[DFT (r2SCAN)] HoFeO3 [Pnma]: volume = 11.1 Å³/atom; vs experiment: volume 11.22 Å³/atom (diffraction)
[DFT (r2SCAN)] rhombohedral Pb4Hf3TeO13 [R3m]: volume = 14.6 Å³/atom